With PBEsol+SOC, we obtain for V2SnWS8 [No. 25] a density of states within about 0.4 eV of the Fermi level of 0.494 states/eV per atom, a largest spin moment on one atom of 0.942 μB and a largest orbital moment on one atom, in size of 0.006 μB.
Calculations on CoW [No. 221] with HSE06 (remark: not the ground state) yield a theoretical band gap of 0.00 eV.
With BEEF-vdW, we obtain for KAuSe [No. 63] a volume of 32.6 Å³/atom. When KAuSe (Cmcm) is measured, the volume is 29.27 Å³/atom (diffraction).
Calculations on VPt2Ni2 [C2/m] with WC yield a density of states within about 0.2 eV of the Fermi level of 1.362 states/eV per atom.
Calculations on NaAg3ZrSe4 [No. 215] (-2% biaxial strain parallel to (111)) with M08-HX yield a theoretical band gap of 4.33 eV.
Calculations on ZrSSe [No. 164] (in the PtSSe lattice) with r²SCAN yield a theoretical band gap of 0.00 eV. Measurements on ZrSSe (P-3m1) find a band gap of 1.46 eV (single crystal, n-type, approximate).
Calculations on NbW2C2N [No. 38] with r²SCAN yield an elastic Debye temperature of 674.6 K.
With B3PW91, we obtain for MgHg3S2Te2 [No. 160] (-1% biaxial strain parallel to (0001)) a theoretical band gap of 0.19 eV.
With sX-LDA, we obtain for Ga3BN2P2 [No. 115] (in the Al3BN2P2 lattice) a theoretical band gap of 0.75 eV.
With MACE-MPA-0 (machine-learned potential), we obtain for Ta2Ti2Ru [No. 139] a formation energy of -0.22 eV/atom.
With PBEsol, we obtain for CsAuS [No. 63] (remark: without LO-TO splitting) a highest zone-center phonon frequency of 330 cm-1.
With PBEsol, we obtain for KSmSe2 [No. 166] (at p = 1.5 GPa) a lowest optical phonon at the zone centre (negative if imaginary) of 105.9 cm⁻¹.
With HSE06, we obtain for Sr3VBiO8 [No. 160] a theoretical smallest direct gap of 3.485 eV.
With TM, we obtain for TiVInC [P63mc] a formation energy of -0.61 eV/atom.
Calculations on W3IrPt2 [P4/mmm] with r²SCAN (remark: doubtful: the average over energy may be far from the value at the Fermi level itself, and can even change the other way) yield a density of states within about 0.2 eV of the Fermi level of 0.638 states/eV per atom.
Calculations on YAg2Zn2 [I4/mmm] (+1.2% biaxial strain in the (110) plane) with HSE06 (remark: without LO-TO splitting) yield a highest zone-center phonon frequency of 215 cm-1.
Calculations on Hg3CdSeTe3 [No. 25] (in the Hg3ZnSeTe3 lattice) with r²SCAN (remark: without LO-TO splitting) yield a highest zone-center phonon frequency of 171 cm-1.
With TM, we obtain for Ag2PbSiTe4 [No. 121] (remark: doubtful) a mean electron effective mass of 0.79 m_e.
With r²SCAN, we obtain for Ga5As4Sb [No. 160] (at p = 3 GPa) a change in volume of -4.001 %.
Calculations on Ca3N2 [No. 164] with PBEsol yield a theoretical band gap of 1.77 eV. In the lab, Ca3N2 (α, anti-bixbyite, Ia-3) shows a band gap of 1.55 eV.
Calculations on CH5NO2 [No. 7] (at p = 3 GPa) with r2SCAN+D3(BJ) yield a lowest optical phonon at the zone centre (negative if imaginary) of 53.46 cm⁻¹.
With HSE06, we obtain for As3BN4 [No. 215] (in the In3BN4 lattice) a theoretical band gap of 0.00 eV.
Calculations on CaMgZn2Al [No. 119] (-1.5% biaxial strain parallel to (001)) with PBEsol yield a lowest optical phonon at the zone centre (negative if imaginary) of 108.7 cm⁻¹.
Calculations on titanite-type CaGe2O5 [No. 15] (+1% biaxial strain parallel to (001)) with rigid-ion Morse (force field) yield a volume of 12.0 Å³/atom. In the lab, unstrained CaGe2O5 (P1) shows a volume of 11.28 Å³/atom (diffraction).